Simulation summary

formula	space group	method	result	experiment
intermetallic HfAu	P4/nmm, #129	OFR2	atomic volume 18.9 A^3/atom	-
rock-salt barium selenide	Fm-3m, #225	DFT-LDA	theoretical bandgap energy 1.73 eV	band gap 3.58 eV